Simulation summary

crystal & space group & system & experimental value & theory & remark & result \\
\hline
ordered Sn$_{0.125}$Si$_{0.875}$ & Pm & - & - & PBE & - & unit-cell parameter a 7.935 Å; b-axis length 3.963 Å; unit cell dimension c 11.90 Å \\
Cd2SSe & P3m1 & Ga substituting for Cd (next to 4 S), 6.25% Ga & - & r²SCAN & - & unit-cell parameter a 4.253 Å; unit cell dimension c 13.81 Å; ⟨d$_{NN}$⟩ (dopant site, 4-fold coordination) 2.390 Å; lattice volume change on a per-atom basis -0.423 % \\
MgZn$_2$O$_3$ & Pmm2 & substitutional Ag on the Zn site (site 3 of 3), 6.25% Ag & - & r²SCAN & - & unit-cell parameter a 3.236 Å; b-axis length 9.689 Å; unit cell dimension c 4.572 Å; ⟨d$_{NN}$⟩ (dopant site, 4-fold coordination) 2.209 Å; lattice volume change on a per-atom basis 1.225 % \\
CsRbCu$_2$O$_4$ & Amm2 & - & - & PBEsol & - & unit-cell parameter a 5.445 Å; b-axis length 5.078 Å; unit cell dimension c 11.87 Å; volumetric mass density 4.145 g/cc; nearest-neighbor distance averaged over all atoms 2.079 Å; shortest interatomic distance d$_{min}$ 1.822 Å \\
K5Ba2Sb3 & - & (100) film, about 9 Å thick (on the ordered crystal's own axes) & - & PBEsol & - & unit-cell parameter a 5.808 Å; b-axis length 25.43 Å; nearest-neighbor distance averaged over all atoms 3.489 Å; distance between the outermost atomic planes 6.445 Å \\
VMn$_7$N$_2$ & P4/mmm & - & - & LDA & doubtful & unit-cell parameter a 5.144 Å; unit cell dimension c 3.738 Å; volumetric mass density 7.783 g/cc; nearest-neighbor distance averaged over all atoms 1.972 Å; mean nearest-neighbour (NN) distance of nitrogen for a coordination number of 6 1.835 Å \\
InAl$_3$C$_3$ & P$\bar{6}$m2 & substitutional Pb on the In site, 1 in 4 & - & LDA & - & unit-cell parameter a 3.375 Å; unit cell dimension c 9.404 Å; ⟨d$_{NN}$⟩ (dopant site, 2-fold coordination) 2.138 Å; lattice volume change on a per-atom basis 0.420 % \\
YLuCl$_6$ & P$\bar{6}$ & - & - & r²SCAN & - & unit-cell parameter a 7.870 Å; unit cell dimension c 3.737 Å \\
Ru2RhCoAl4 & Cmmm & - & - & PBEsol & - & unit-cell parameter a 5.880 Å; b-axis length 11.77 Å; unit cell dimension c 2.944 Å; volumetric mass density 7.693 g/cc; nearest-neighbor distance averaged over all atoms 2.528 Å; mean nearest-neighbour (NN) distance of cobalt for a coordination number of 14 2.700 Å \\
matlockite-type SrFBr & P4/nmm & S substituting for Br, 1 in 8 & - & r²SCAN & - & unit-cell parameter a 4.203 Å; unit cell dimension c 7.452 Å; ⟨d$_{NN}$⟩ (dopant site, 9-fold coordination) 3.207 Å; lattice volume change on a per-atom basis -0.116 % \\
GeSi$_2$N$_4$ & P2$_1$/m & substitutional O on the N site (site 3 of 4), 1 in 16 & - & PBEsol & - & unit-cell parameter a 7.872 Å; b-axis length 2.969 Å; unit cell dimension c 7.854 Å; ⟨d$_{NN}$⟩ (dopant site, 3-fold coordination) 1.894 Å; lattice volume change on a per-atom basis 2.018 % \\
Ba$_2$ZnMoO$_6$ & Fm$\bar{3}$m & - & a = 8.103 Å & PBE & - & unit-cell parameter a 8.180 Å \\
ordered Ga$_{0.25}$Al$_{0.75}$ & Cmmm & - & - & PBEsol & - & unit-cell parameter a 5.645 Å; b-axis length 8.101 Å; unit cell dimension c 2.867 Å \\
InB$_3$Sb$_4$ & Pmm2 & - & - & PBE & - & unit-cell parameter a 3.833 Å; b-axis length 8.120 Å; unit cell dimension c 5.648 Å; volumetric mass density 5.991 g/cc; nearest-neighbor distance averaged over all atoms 2.375 Å; mean nearest-neighbour (NN) distance of indium for a coordination number of 4 2.765 Å \\
rock-salt NbC & Fm-3m & - & a = 4.469 Å (293 K), density 7.82 g/cm³ (cubic, 298 K) & PBEsol & - & unit-cell parameter a 4.450 Å; volumetric mass density 7.907 g/cc; nearest-neighbor distance averaged over all atoms 2.225 Å; mean nearest-neighbour (NN) distance of carbon for a coordination number of 6 2.225 Å \\
LaScAl$_2$O$_6$ & Imm2 & - & - & r²SCAN & - & unit-cell parameter a 5.300 Å; b-axis length 7.414 Å; unit cell dimension c 5.227 Å; volumetric mass density 5.398 g/cc; nearest-neighbor distance averaged over all atoms 1.961 Å; shortest interatomic distance d$_{min}$ 1.872 Å \\